| Crystal | Symmetry | Theory | Result | observed |
|---|---|---|---|---|
| MoPt2-type CrNi2 | Immm | r²SCAN | ρ_calc 8.867 g/cm^3; mean NN distance 2.441 Å; lattice parameter a 2.446 Å; lattice parameter b 3.539 Å; c-axis lattice parameter 7.328 Å; mean bond length between the Cr site and its 12 nearest neighbours 2.464 Å | a = 2.508 Å (polycrystal, synchrotron XRD, on the paper's own axes) |
| LaPtSiN | P4/nmm | r²SCAN | ρ_calc 9.318 g/cm^3; mean NN distance 2.081 Å; lattice parameter a 3.975 Å; c-axis lattice parameter 8.482 Å; mean bond length between the Pt site and its 4 nearest neighbours 2.428 Å | - |
| YCuAg3Zn2 | Fmm2 | r²SCAN | ρ_calc 8.394 g/cm^3; mean NN distance 2.641 Å; lattice parameter a 5.169 Å; lattice parameter b 9.485 Å; c-axis lattice parameter 9.794 Å; mean bond length at the Cu site for 11-fold coordination 2.826 Å | - |
| KSrMg4 | F-43m | r²SCAN | ρ_calc 1.907 g/cm^3; mean NN distance 3.435 Å; lattice parameter a 9.205 Å; mean bond length between the K site and its 16 nearest neighbours 3.860 Å | - |
| Ni4InSn7 | Amm2 | r²SCAN | ρ_calc 8.772 g/cm^3; mean NN distance 2.739 Å; lattice parameter a 5.500 Å; lattice parameter b 9.046 Å; c-axis lattice parameter 8.984 Å; mean bond length at the In site for 15-fold coordination 3.174 Å | - |
| InScAlN3 | C2/m | HSE06 | ρ_calc 5.918 g/cm^3; mean NN distance 2.130 Å; lattice parameter a 10.30 Å; lattice parameter b 3.116 Å; c-axis lattice parameter 8.873 Å; angle between the a and c axes of the conventional cell 115.6 deg | - |
| CrAlH6 | R-3 | HSE06 | ρ_calc 2.082 g/cm^3; mean NN distance 1.711 Å; lattice parameter a 4.463 Å; c-axis lattice parameter 11.80 Å; mean bond length between the H site and its 2 nearest neighbours 1.713 Å | - |
| Hg3SbAs2P3 | Cm | rVV10 | ρ_calc 6.529 g/cm^3; mean NN distance 2.784 Å; lattice parameter a 6.199 Å; lattice parameter b 10.74 Å; c-axis lattice parameter 7.670 Å; angle between the a and c axes of the conventional cell 105.7 deg | - |
| HfTaN2 | P6_3/mmc | PBEsol | ρ_calc 14.78 g/cm^3; mean NN distance 2.208 Å; lattice parameter a 3.041 Å; c-axis lattice parameter 10.87 Å; mean bond length between the Ta site and its 6 nearest neighbours 2.196 Å | - |
| CsMgAuSe2 | Cmme | r²SCAN | ρ_calc 5.626 g/cm^3; mean NN distance 2.725 Å; lattice parameter a 6.587 Å; lattice parameter b 14.60 Å; c-axis lattice parameter 6.285 Å; mean bond length at the Se site for 3-fold coordination 2.554 Å | - |
| Ba4AsI5 | C2/m | HSE06 | ρ_calc 4.181 g/cm^3; mean NN distance 3.398 Å; lattice parameter a 21.59 Å; lattice parameter b 4.974 Å; c-axis lattice parameter 9.694 Å; angle between the a and c axes of the conventional cell 106.2 deg | - |
| BeZnSi2Sb2P2 | C2 | PBEsol | ρ_calc 4.252 g/cm^3; mean NN distance 2.311 Å; lattice parameter a 7.811 Å; lattice parameter b 11.09 Å; c-axis lattice parameter 5.513 Å; angle between the a and c axes of the conventional cell 134.5 deg | - |